The (001) face of Li2TiCl6 in C2/m, No. 12 was studied in r2SCAN+rVV10, where its surface energy per unit area equals 0.10 J m⁻².

BeB10C4 in C2, No. 5 was studied in r²SCAN, where its magnetic moment per atom equals 0.00 μ_B/atom.

YPd in Cmcm, No. 63 was studied in LDA, where its mass density equals 7.76 g/cc and its DOS at the Fermi level equals 0.63 per eV per atom.

The (10-10) face of CaAu12Pb3Bi2 in P3m1, No. 156 was studied in r²SCAN, where its surface energy per unit area equals 0.71 J m⁻².

Y2Ta2O7Cl2 in C2/m, No. 12 was studied in r²SCAN, where its V/N equals 14.1 Å³/atom.

InGaF6 in R-3, No. 148 was studied in r²SCAN, where its formation energy per atom equals -2.86 eV/atom.

Within r²SCAN, the (111) face of SrPt2 in Fd-3m, No. 227 is found to have a work function φ of 2.67 eV.

Within HSE06, LiGaSi2N4 in I-42m, No. 121 is found to have a theoretical band gap of 4.46 eV.

Within RPBE, Pt-covered Rh(111) strained by −2% at a temperature of 250 °C and a pressure of 10000 Pa (remark: counted from water less hydrogen) is found to have a ΔE_O of 2.13 eV.

BaNb2O3(PO4)2 in R32, No. 155 was studied in r²SCAN, where its mass density equals 4.22 g/cc, its E_compound − E_competing phases equals -12 meV/atom and its cohesion energy equals 6.17 eV/atom.

The (111) face of L21 ThAu2In was studied in PBE, where its surface energy per unit area equals 0.93 J m⁻².

Within r²SCAN, BaTiF6 in R-3m, No. 166 is found to have a stabilization energy due to electron self-trapping of 1.37 eV, a self-trapped electron level depth of 2.82 eV and an electron polaron migration barrier of 0.47 eV.

GaN: GaN with 2 N and 2 H added, in charge state +2, structure a0a646 was studied in our DFT code (PBEsol), where its total energy change from the initial state equals 0.11 eV.

Within r²SCAN, Rh3Ga2Ge5 in I-43m, No. 217 is found to have a V/N of 16.3 Å³/atom.

CdAlAsSe in R3m was studied in a fit to the RPA's screening (on r2SCAN's bands), where its screening parameter μ equals 1.18 Å⁻¹.

LiOH in P4/nmm, No. 129 (ion: Li, by: vacancy) was studied in the learned potential PET-MAD (on structures that it relaxed and DFT didn't), where its Em for Li vacancy migration (ML potential) equals 0.40 eV and its MLIP migration energy for three-dimensional vacancy-mediated Li diffusion equals 0.41 eV.

elpasolite Cs2NaLuCl6 in Fm-3m was studied in r2SCAN+rVV10, where its mass density equals 3.83 g/cc, its E_compound − E_competing phases equals -32 meV/atom and its cohesion energy equals 4.02 eV/atom.

Within HSE06+D3, Tl2CuGaO3 in Cm, No. 8 is found to have a V/N of 16.6 Å³/atom.

The (110) face of Pd3Ga4Sn3 in Im-3m, No. 229 was studied in r2SCAN+rVV10, where its surface energy per unit area equals 0.70 J m⁻².

Bi5NbO8(AsO4)2 in P2, No. 3 was studied in r2SCAN+rVV10, where its magnetic moment per atom equals 0.00 μ_B/atom.

Within PET-MAD, the (0001) face of Y3IrPt2Sn3 in P-62m, No. 189 is found to have a machine learning force field (MLFF) energy of nondissociative CH4 adsorption at MLFF-relaxed geometries of -0.28 eV and a machine-learned force field (MLFF) energy of side-by-side CH4 dissociation products at MLFF-optimized geometries of -1.44 eV.

Within our DFT code (r2SCAN, Freysoldt), threefold vacancy beside Zr and Sc in polar HfO2 at Δμ(O) = −2 eV (remark: Fermi level 2 eV below the conduction edge) is found to have a defect formation energy of 3.20 eV.

the H3C–Si–O–Si(NH)–F dimer under +0.5% strain was studied in Quantum ESPRESSO (PBE, equivalent core), where its 2p core-level shift (CLS) of the left silicon atom equals 1.29 eV and its Si 2p CLS (right atom) equals 2.20 eV.

Within r2SCAN+rVV10, DyZrSb in I4/mmm, No. 139 (remark: 4f moments left out; the magnetic order is undecided) is found to have a maximum magnetic moment on an individual atom of 0.04 μB, a magnetisation μ0M of 0.02 T, a Fermi-level spin polarization magnitude of 6 % and a min(E_non-FM) − EFM of 0.0 meV per magnetic atom. When DyZrSb (I4/mmm) is measured, the ordered moment is 4.6 μB (powder, for Dy, 2 K, neutron diffraction).

Pt/Re/Ru(0001) (ε = −2%, T = 220 °C) was studied in RPBE harmonic vibrations, where its frequency of the M–CO stretching mode for atop-bound CO equals 454 cm^-1 and its C-O stretch freq. (CO, top site) equals 2067 cm^-1.

Within r²SCAN, the oxygen self-interstitial in Cs3Rb4GdO5 in P1, No. 1 is found to have a binding energy Eb of one inserted O atom of 1.04 eV, a lattice volume expansion due to a single oxygen interstitial of 10.0 Å³ and a M_tot(host cell + one O atom) − M_tot(host cell) of 0.00 μB.

Within r2SCAN (on a learned potential's structures, which DFT didn't relax again where its forces were small, with any size correction from that potential's own relaxations), Sr3(BO3)2 in R-3c, No. 167 (ion: H, by: interstitial, directions: 3) is found to have a 3D migration barrier of interstitial H of 0.53 eV.

Within r2SCAN+rVV10, RaAuBi in P6_3/mmc, No. 194 is found to have a V/N of 34.1 Å³/atom.

the Σ11(113) grain boundary in gold with segregated hafnium was studied in PBE, where its γGB equals 0.033 J m⁻², its work of separation equals 1.77 J m⁻², its weakest-bound solute segregation energy equals -0.250 eV and its GB excess volume equals 0.562 Å.

Within HSE (32% exact exchange) defect energies with charge neutrality, AlGaN of 30% aluminum composition grown at 1300 °C and Δμ(N) = −1 eV with 10^19.5 silicon atoms per cm³ is found to have a log₁₀(n/cm⁻³) of 19.46, a log10([V_cation]_total/cm⁻³), bound vacancies included of 17.97 and a supersaturation of the n-type dopant of 0.357 eV.

BaSc3Sb in I4/mmm was studied in r2SCAN+rVV10, where its V/N equals 29.8 Å³/atom.

CuScO2, doped with 10^19.85 cm⁻³ Mg, grown at 835 °C with anion share 1 and copper share 0 and 10^0 bar of hydrogen was studied in VASP (PBEsol with hybrid band edges) (remark: hydrogen from H2 or its compound with the anion, whichever gives it the lower chemical potential), where its log₁₀ of the hole density in cm⁻³ equals 16.36 and its dopant supersaturation equals -0.289 eV.